[r2SCAN+rVV10] AcNaS2 in I4_1/amd, tetragonal: cell volume per atom = 27.2 Å^3/atom
[optB86b-vdW] Ta2BS2 in P63/mmc: cell volume per atom = 16.6 Å^3/atom
[r2SCAN meta-GGA] Cd in Fm-3m, no spin: cell volume per atom = 21.7 Å^3/atom; vs experiment: Cd (P63/mmc): volume 21.59 Å³/atom (diffraction)
[r2SCAN+U] DyCoO3 in Pnma: cell volume per atom = 10.2 Å^3/atom; vs experiment: volume 10.35 Å³/atom (diffraction)
[r2SCAN meta-GGA] orthorhombic aluminium molybdate: cell volume per atom = 15.2 Å^3/atom
[r2SCAN meta-GGA] TiAl3 (titanium trialuminide) in I4/mmm, tetragonal: cell volume per atom = 15.6 Å^3/atom
[r2SCAN+rVV10] SnPb3 in P4/mmm, tetragonal: cell volume per atom = 29.5 Å^3/atom
[r2SCAN+U] Cu2(NH3)4SO4 in P-421c: cell volume per atom = 9.4 Å^3/atom
[r2SCANh] NaCdBSe3 in P-1: cell volume per atom = 24.8 Å^3/atom
[HSE06+D3] InS (indium(II) sulfide) in R-3m, rhombohedral: cell volume per atom = 25.5 Å^3/atom; vs experiment: InS (Pnnm): volume 23.29 Å³/atom (diffraction)
[r2SCAN meta-GGA] Sn2In4Hg2Mn in P2/m, monoclinic: cell volume per atom = 25.3 Å^3/atom
[r2SCAN meta-GGA] Th2YH6 in P-62m, hexagonal: cell volume per atom = 12.2 Å^3/atom
[HSE06 hybrid DFT] BaMg2Ga2N4 in Cm: cell volume per atom = 13.3 Å^3/atom
[r2SCAN+rVV10] BaLaThCu3Sb4 in P1: cell volume per atom = 24.4 Å^3/atom
[r2SCAN+rVV10] Bi5Na11O11 in Cm, monoclinic: cell volume per atom = 16.4 Å^3/atom
[r2SCAN meta-GGA] CsAlO2 (caesium aluminate) in C2/c, monoclinic: cell volume per atom = 20.5 Å^3/atom; vs experiment: CsAlO2 (Fd-3m): volume 16.60 Å³/atom (diffraction)
[r2SCAN meta-GGA] Al3BeCo in Cmcm, orthorhombic: cell volume per atom = 13.5 Å^3/atom
[r2SCAN+rVV10] SnF3 in P42/mcm: cell volume per atom = 14.5 Å^3/atom
[r2SCAN+U] Sr3Fe2O5Cl2 in I4/mmm: cell volume per atom = 15.6 Å^3/atom; vs experiment: volume 15.31 Å³/atom (diffraction)
[r2SCAN meta-GGA] 9R perovskite barium metasilicate: cell volume per atom = 11.8 Å^3/atom
[HSE06 hybrid DFT] Be17Ag2S18 in P-4m2, tetragonal: cell volume per atom = 14.6 Å^3/atom
[r2SCAN meta-GGA] KFe2Te2 in Cmmm: cell volume per atom = 26.4 Å^3/atom
[r2SCAN meta-GGA] Cd4Se3S in Pmn21: cell volume per atom = 27.9 Å^3/atom
[r2SCAN+U] MgCoAlO4 in P4122: cell volume per atom = 9.4 Å^3/atom